DFT results

We ran PBEsol on Cu4Ra2AsP3 (space group Amm2, #38) and found that its electronic DOS in a window of about ±0.2 eV centered on the Fermi energy is 0.522 states/eV per atom.

When GaAlNSb (space group P3m1) is calculated with PBEsol (remark: without LO-TO splitting), the highest phonon wavenumber at q = 0 (without LO–TO splitting) is 715 cm^-1.

When c-trizirconium tetranitride (space group I-43d, #220) (-0.5% biaxial strain parallel to (110)) is calculated with AM05, the strain energy E_s is 0.915 meV per atom and the half-trace of the in-plane stress tensor (compression negative) is -2.483 GPa.

We ran HSE06 on ordered In0.5Ga0.5S (space group P2_1/m, #11) (+1.6% biaxial strain parallel to (010)) and found that its cell parameter a is 7.040 Å, its cell length b is 3.716 Å, its c-axis length is 9.741 Å, its mass density is 3.439 g/cm^3, its average distance from each atom to its closest neighbor is 2.377 Å and its shortest Ga–neighbor distance in the first coordination shell is 2.195 Å.

We ran HISS on MgPd2Ga (space group P4/mmm) (remark: doubtful: it relaxed to a cell whose proportions differ from the given one's by over 8%) and found that its θ_D^el is 292.3 K.

When full-Heusler SnCo2Hf is calculated with PBEsol, the volume is 14.6 Å3/atom. When it is measured, the volume is 15.03 Å³/atom (diffraction).

We ran MS1 on InLuOSe2 (space group P4/nmm, #129) and found that its effective mass of electrons is 0.16 m0.

We ran LDA on MoTi3Hf2N6 (space group P-3m1, #164) and found that its electronic DOS in a window of about ±0.4 eV centered on the Fermi energy is 0.495 states/eV per atom.

We ran optB88-vdW on AgYS2 (space group Pmm2, #25) (lattice parameters set to YAgSe2 values) and found that its calculated direct gap E_g,dir is 1.085 eV.

When MgTiRuIr (space group F-43m) (+1% biaxial strain in the (111) plane) is calculated with PET-MAD-S 1.6 (machine-learned potential) (remark: without LO-TO splitting), the highest phonon wavenumber at q = 0 (without LO–TO splitting) is 332 cm^-1.

We ran r2SCAN on Sn3La2SiSb2 (space group Fmmm, #69) and found that its mass density is 7.023 g/cm^3, its average distance from each atom to its closest neighbor is 3.318 Å, its cell parameter a is 9.035 Å, its cell length b is 9.725 Å, its c-axis length is 9.748 Å and its average distance d_avg from Sn to the 12 nearest atoms is 3.361 Å.

We ran SevenNet-l3i5 (machine-learned potential) on Pt2RuIrO8 (space group Immm, #71) and found that its θ_D^el is 439.6 K.